Compound	Symmetry	System	Functional	Remark	Result	measured
Mg3ZnSi2O8	R-3m	-	PET-OMAD-S (machine-learned potential)	without LO-TO splitting	highest-frequency Γ mode without LO–TO splitting 801 cm^-1	-
MnFePt2Ni4	C222	-	r2SCAN	-	cell volume per atom 12.4 A^3/atom	-
Ti5Ru	P4/mmm	-	HSE06	-	density of electronic states g(E) within roughly 0.2 eV on either side of the Fermi level 0.814 states/eV per atom; Hill-averaged shear modulus G_H 76.09 GPa; isotropic Young's modulus in the Voigt–Reuss–Hill (VRH) scheme 194.0 GPa; C11 295.6 GPa; C12 62.26 GPa; C13 101.7 GPa	-
SrPd4In	F-43m	-	r²SCAN-L	-	cell volume per atom 19.3 A^3/atom	-
In2Ga3P2Sb3	R3m	-	r2SCAN	-	cell volume per atom 27.7 A^3/atom	-
2H-AuAlO2	P63/mmc	-	MS0	-	E_f -2.04 eV atom⁻¹	-
Li2Be2PAs	P4mm	-	PBEsol	-	hole conductivity effective mass (directional harmonic mean) 0.315 m0; Hill-averaged shear modulus G_H 40.89 GPa; isotropic Young's modulus in the Voigt–Reuss–Hill (VRH) scheme 100.1 GPa; C11 168.8 GPa; C12 6.49 GPa	-
ordered chalcopyrite ZnSnP2	-	-	r2SCAN	without LO-TO splitting	highest-frequency Γ mode without LO–TO splitting 356 cm^-1	-
Cd3ZnO4	P-43m	-	PBEsol	without LO-TO splitting	highest-frequency Γ mode without LO–TO splitting 492 cm^-1	-
SrRuO3	I4/mcm	+0.5% equibiaxial strain in (110)	r2SCAN	-	density of electronic states g(E) within roughly 0.2 eV on either side of the Fermi level 0.257 states/eV per atom; degree of spin polarisation around E_F -88.99 %; maximum site-projected spin moment 1.247 Bohr magnetons; strain energy E_s 0.739 meV atom⁻¹; mean in-plane stress σ_∥ (positive = tensile) 1.941 GPa	SrRuO3 (Pnma): ordered moment 1.4 μB (for Ru, at a low temperature, by neutron diffraction, on a powder)
MnTe5	P2/m	-	AM05	-	cell volume per atom 29.9 A^3/atom	-
ZnAlAsSe	R3m	-1.5% equibiaxial strain in (0001)	PBEsol	-	cell volume per atom 22.1 A^3/atom	-
MnAu2	I4/mmm	-	r²SCAN+rVV10	-	magnetic moment per atom 1.40 μB/atom	saturation moment per atom 1.13 μB (tetragonal, in a saturating field, field-induced ferromagnetic state, fields up to 300 kOe, pulsed-field magnetization)
ScYAl2N4	P2/m	-	PBEsol	doubtful	average electron effective mass 0.34 m0	-
AgLaZnIn2	I4mm	-	SevenNet-0 (machine-learned potential)	-	E_f -0.37 eV atom⁻¹	-
Li4ZrS4	I-42m	-	PBEsol	without LO-TO splitting	highest-frequency Γ mode without LO–TO splitting 458 cm^-1	-
Sr2Bi2O7	Imma	-0.8% uniaxial strain along [001]	optB88-vdW	doubtful: the gap is so narrow that the bands may be crossed or inverted	calculated smallest valence-to-conduction band gap at the same k-point 0.278 eV	-
orthorhombic perovskite LaGaO3	-	-	HSE06	-	cell length a 5.507 angstrom; lattice parameter b 7.781 angstrom; c 5.505 angstrom; density 7.226 g/cm3; nearest-neighbor distance averaged over all atoms 2.065 angstrom; shortest Ga–X distance (X in the first shell) 1.979 angstrom	a = 5.492 Å (295 K, diffraction, on the paper's own axes), density 7.208 g/cm³ (perovskite, from unit-cell volume)
ZrSiC2	P3m1	at p = 2.5 GPa	SOGGA11	-	lowest zone-centre optic mode frequency (negative when imaginary) 170.3 cm^-1	-
GaP	I4mm	-	r2SCAN	-	calculated E_gap 0.00 eV	GaP (zincblende, F-43m): band gap 2.25 eV (indirect)
Al2PTaO8	Cmmm	-	SevenNet-l3i5 (machine-learned potential)	-	cell volume per atom 9.4 A^3/atom	-
Ge2C3	I-4m2	-	r2SCAN	-	calculated E_gap 1.15 eV	-
KSr2AsO	P4/mmm	-	HSE06	-	density 4.024 g/cm3; nearest-neighbor distance averaged over all atoms 2.710 angstrom; cell length a 5.030 angstrom; c 4.978 angstrom; average nearest-neighbor distance at the 2-coordinate K site 2.489 angstrom	-
YScC	P2/m	+2.4% [010] uniaxial strain	AM05	-	density of electronic states g(E) within roughly 0.2 eV on either side of the Fermi level 0.936 states/eV per atom; strain energy E_s 4.864 meV atom⁻¹; uniaxial stress σ (positive in tension) 3.203 GPa	-